Simulation summary

At the SCAN level, MoO₂Se in P4/mmm, no. 123 shows a density of states within about 0.2 eV of the Fermi energy of 0.153 states/eV per atom and a mean carrier speed at the Fermi energy of 4.786 10⁵ m/s.
At the DFT-PBEsol level, GaCuInO₄ in R3m, no. 160 (pressure: 7.5 GPa) shows a lattice parameter a of 3.334 Å, a unit-cell parameter c of 24.18 Å, a volumetric mass density of 6.679 g/cm³, an average nearest-neighbour interatomic distance of 1.944 Å and a mean Cu-site bond distance (CN = 4) of 1.940 Å.
According to PET-OMat-S (machine-learned potential), W₃Cr₃Ga₂ in Pmm2, no. 25 has a lowest Γ-point phonon frequency excluding acoustic modes (imaginary reported as negative) of 97.25 cm⁻¹.
At the DFT-r2SCAN level, Ga₂BSbAs₂ in P3m1, no. 156 shows a cell volume per atom of 21 Å^3/atom.
At the MS2 level, Pt4GeSi3 in R3m (remark: doubtful: it includes the strain energy of another functional's geometry) shows a formation energy from the elements of -0.4 eV atom⁻¹.
According to DFT-PBE, PtMnSi in F4̄3m, no. 216 (remark: without LO-TO splitting) has an ω_max(Γ) of 260 cm⁻¹.
According to DFT-PBEsol, a freestanding sheet of Hf₂TiSe₆ (uniaxial strain of +2% in the sheet plane, transverse to the shortest primitive vector, no Poisson relaxation) has a VBM depth below vacuum of 5.3 eV.
According to DFT-PBE, CrB-type strontium monosilicide in Cmcm, no. 63 (biaxially strained by +2.4% in the (100) plane) has a maximum distance from Sr to its first-shell neighbors of 4.144 Å and a (100) out-of-plane strain of -1.443 %.
At the DFT-PBEsol level, HfAgSi₂ in P4/nmm, no. 129 shows a computed energy band gap of 0.0 eV.
According to DFT-r2SCAN, niobium monoarsenide in I4₁md, no. 109 (biaxially strained by +2.4% in the (001) plane) (remark: without LO-TO splitting) has an ω_max(Γ) of 253 cm⁻¹. Experiment gives unstrained NbAs (non-centrosymmetric body-centred tetragonal (NbAs type), I41md) a highest zone-centre phonon of 268.2 cm⁻¹ (single crystal, 300 K, polarized micro-Raman).
At the DFT-PBEsol level, Ga₂NP in R3m, no. 160 (-2.4% strain along [0001], no Poisson relaxation) shows an average nearest-neighbour interatomic distance of 2.047 Å, a shortest N–neighbor distance in the first coordination shell of 1.931 Å and a maximum distance from N to its first-shell neighbors of 2.090 Å.
According to PET-MAD-S 1.6 (machine-learned potential), monoclinic cobalt monogermanide (biaxially strained by +3% in the (001) plane) has a cell volume per atom of 13 Å^3/atom.